With GW (G0W0 from r2SCAN), we obtain for YCuSnSe2S in Cc (-1.2% biaxial strain in the (100) plane) a theoretical minimum direct band gap of 2.128 eV. With PBEsol, we obtain for BaTeF$_{6}$ in C2/m (cell parameters taken from SrTeF$_{6}$) (remark: doubtful: a control may not isolate what it is meant to, or may not be quite as described) a theoretical minimum direct band gap of 4.239 eV. With MACE-MPA-0 (machine-learned potential), we obtain for magnesiocoulsonite (MgV$_{2}$O$_{4}$) (remark: not the ground state; without LO-TO splitting) a highest phonon wavenumber at q = 0 (without LO–TO splitting) of 574 cm^-1. Calculations on Mo$_{3}$Ru$_{4}$Al in Cmmm (cell parameters taken from Ta$_{3}$Ru$_{4}$Al) with HSE12 yield a theoretical energy band gap of 0.00 eV. With LDA, we obtain for Mg$_{2}$SeI$_{2}$ in P$\bar{3}$m1 a directional harmonic mean hole mass ⟨1/m$_{h}$*⟩⁻¹ of 0.483 mₑ. With PET-OMAD-S (machine-learned potential), we obtain for Cs4SSe in R-3m a volume per atom of 44.9 A^3/atom. With HSE06, we obtain for LaAgZn$_{2}$ in F$\bar{4}$3m a density of states within about 0.2 eV of the Fermi energy of 0.403 states/eV per atom, an average Fermi velocity of 5.364 10⁵ m/s, an isotropic shear modulus μ (Hill approximation) of 7.54 GPa, an E$_{VRH}$ of 21.74 GPa, an elastic stiffness coefficient c$_{11}$ of 85.60 GPa and an elastic stiffness coefficient c$_{12}$ of 49.99 GPa. Calculations on Ni$_{3}$B in R$\bar{3}$c with HSE06 (remark: without LO-TO splitting) yield a highest phonon wavenumber at q = 0 (without LO–TO splitting) of 677 cm^-1. With PBEsol+DMFT, we obtain for TiTe$_{2}$ in Fd$\bar{3}$m a maximum long-time d-shell magnetic moment in the paramagnetic phase of 0.109 μB, a max. d-shell μ$_{inst}$ of 1.516 μB and a quasiparticle mass enhancement 1/Z of 1.146. With HSE06, we obtain for Sc$_{2}$NiIn in P4/mmm (remark: without LO-TO splitting) a highest phonon wavenumber at q = 0 (without LO–TO splitting) of 247 cm^-1. With PET-MAD-S 1.6 (machine-learned potential), we obtain for InGaSb2 in Pmm2 a volume per atom of 25.7 A^3/atom. Calculations on Sr$_{2}$Zn$_{3}$O$_{5}$ in Immm with PET-OMat-S (machine-learned potential) yield a B$_{0}$ of 105 GPa. With MS0, we obtain for MnFePtAl in F$\bar{4}$3m a volume per atom of 12.9 A^3/atom. Calculations on In$_{3}$SbTe$_{2}$ in Immm with r2SCAN+SOC yield a theoretical energy band gap of 0.00 eV. Calculations on Ti$_{4}$Ni$_{3}$ in P6/mmm with PBEsol (remark: without LO-TO splitting) yield a highest phonon wavenumber at q = 0 (without LO–TO splitting) of 371 cm^-1. With r2SCAN, we obtain for Sr$_{2}$PtH$_{4}$ in I4/mmm (ε$_{biax}$ = -2% in the (001) plane) a strain energy of 3.728 meV atom⁻¹ and an avg. in-plane stress (+ = tension) of -2.092 GPa. With MACE-MPA-0 (machine-learned potential), we obtain for Ti2NiAl8 in P4/mmm a volume per atom of 15.2 A^3/atom. With HSE06, we obtain for Mg$_{2}$Pd$_{3}$Zn in P4/mmm a density of states within about 0.2 eV of the Fermi energy of 0.247 states/eV per atom, an isotropic shear modulus μ (Hill approximation) of 48.75 GPa, an E$_{VRH}$ of 127.5 GPa, an elastic stiffness coefficient c$_{11}$ of 179.7 GPa, an elastic stiffness coefficient c$_{12}$ of 63.74 GPa and an elastic stiffness coefficient c$_{13}$ of 91.52 GPa. With PET-OMat-S (machine-learned potential), we obtain for Sc2TiZnN in P4/mmm a formation enthalpy of -0.95 eV/atom. With LDA, we obtain for HfSSe in Pnma a volume per atom of 20.1 A^3/atom. Calculations on c-Zr3N4 in I-43d (+1% biaxial strain in the (110) plane, other dimensions held) with r2SCAN yield a lowest zone-centre optic mode frequency (negative when imaginary) of 117.8 cm^-1. Calculations on Ag$_{2}$ZnSiS$_{2}$Te$_{2}$ in C2 with PBEsol (remark: without LO-TO splitting) yield a highest phonon wavenumber at q = 0 (without LO–TO splitting) of 476 cm^-1. With spline MEAM (force field), we obtain for open-framework Si (Si24) (sheared by +1.12% between the [010] and [001] axes) (remark: without LO-TO splitting) a highest phonon wavenumber at q = 0 (without LO–TO splitting) of 613 cm^-1. Measurements on unstrained Si (diamond cubic, Fd-3m) find a highest zone-centre phonon of 520 cm⁻¹ (single crystal, micro-Raman). With MACE-MPA-0 (machine-learned potential), we obtain for SnHfO$_{3}$ in R$\bar{3}$c a total energy with respect to the R3m structure of 61.15 meV atom⁻¹.